{"compound": "Fe1 Sb2", "space_group": "#58", "system": "initial space group Pnn2", "method": "rVV10", "formation energy per atom [eV per atom]": 0.06, "experiment": "formation enthalpy -15.1 kJ/mol (298 K)"}
{"compound": "Co3 Pb2", "space_group": "#166", "method": "EAM (force field)", "remark": "doubtful: it relaxed to a cell whose proportions differ from the given one's by over 8%; without LO-TO splitting", "highest-frequency Γ mode without LO–TO splitting [cm⁻¹]": 242}
{"compound": "Co3 Mo1 Rh3 Ti1", "space_group": "#99", "system": "(001)-plane biaxial strain: +0.8%", "method": "DFT (PBEsol)", "mean atomic volume [Å3/atom]": 12.6}
{"compound": "Sn4S3Se3Te2", "space_group": "P3m1", "method": "optB88-vdW", "mean density of states in a window of roughly ±0.4 eV centred on E_F [states/eV per atom]": 0.459}
{"compound": "Ge1 Mg1 O3", "space_group": "#155", "method": "SevenNet-0+D3(BJ) (machine-learned potential)", "remark": "without LO-TO splitting", "highest-frequency Γ mode without LO–TO splitting [cm⁻¹]": 719, "experiment": "Ge1 Mg1 O3 (R-3): highest zone-centre phonon 722 cm⁻¹ (powder, Raman and infrared spectroscopy)"}
{"compound": "cuprite (Cu₂O)", "system": "(111)-plane biaxial strain: +1.2%", "method": "DFT (PBE)", "remark": "without LO-TO splitting", "highest-frequency Γ mode without LO–TO splitting [cm⁻¹]": 608, "experiment": "unstrained Cu2O (cuprite, Pn-3m): highest zone-centre phonon 605 cm⁻¹ (single crystal, infrared reflectance with Kramers-Kronig transformation)"}
{"compound": "O9 Pb3 Sn1 Ti2", "space_group": "#65", "system": "at a pressure of 3 GPa", "method": "DFT (r2SCAN)", "longest Sn bond length in the first coordination shell [Å]": 2.046, "change in cell volume [%]": -1.612}
{"compound": "S3 Se4 Te1 Zr4", "system": "freestanding sheet", "method": "DFT (PBEsol)", "lattice parameter a [Å]": 7.437, "avg. NN distance r_NN [Å]": 2.613, "thickness between the outermost atoms [Å]": 3.514}
{"compound": "Bi1 Li3", "space_group": "#194", "system": "[112̄0] axis strained uniaxially by +2.4%", "method": "DFT-LDA", "strain energy per atom [meV per atom]": 2.305, "stress along the uniaxial loading direction (positive for tension) [GPa]": 1.595}
{"compound": "half-Heusler LuNiSb", "space_group": "#216", "method": "PET-OMat-S+D3(BJ) (machine-learned potential)", "modulus of rigidity (Hill average) [GPa]": 71.32, "E_Hill [GPa]": 174.1, "elastic stiffness coefficient c11 [GPa]": 215.1, "elastic stiffness coefficient c12 [GPa]": 47.96, "elastic stiffness coefficient c44 [GPa]": 64.15, "ν (Hill average)": 0.220}
{"compound": "ordered Sn₀.₁₂₅Si₀.₈₇₅C", "space_group": "#156", "method": "DFT (r2SCAN)", "mean atomic volume [Å3/atom]": 11.0}
{"compound": "Al4 As7 Ga4 Sb1", "space_group": "#6", "system": "[001] axis strained uniaxially by -1%", "method": "DFT (PBEsol)", "lattice parameter a [Å]": 7.032, "b-axis length [Å]": 4.061, "c lattice constant [Å]": 13.29, "density ρ [g/cm³]": 4.588, "avg. NN distance r_NN [Å]": 2.455, "smallest first-neighbour distance of arsenic [Å]": 2.421}
{"compound": "ferroelectric LiNbO₃", "space_group": "#161", "system": "uniaxially strained by +1.6% along [0001], zero transverse strain", "method": "DFT (PBEsol)", "avg. NN distance r_NN [Å]": 1.920, "smallest first-neighbour distance of niobium [Å]": 1.882, "longest Nb bond length in the first coordination shell [Å]": 2.129}
{"compound": "ordered Zr₀.₅Ti₀.₅Si₂", "space_group": "#12", "method": "DFT-LDA", "mean density of states in a window of roughly ±0.4 eV centred on E_F [states/eV per atom]": 0.266}
{"compound": "Nb1 O4 Sc1", "space_group": "#115", "system": "keeping the AlNbO₄ lattice", "method": "DFT (PBE)", "remark": "doubtful", "electron band mass [m_e]": 0.65}
{"compound": "ordered SnSe₁.₂₅S₀.₇₅", "space_group": "#8", "system": "[100] axis strained uniaxially by +0.5%", "method": "DFT (PBE)", "calculated smallest direct gap [eV]": 0.406}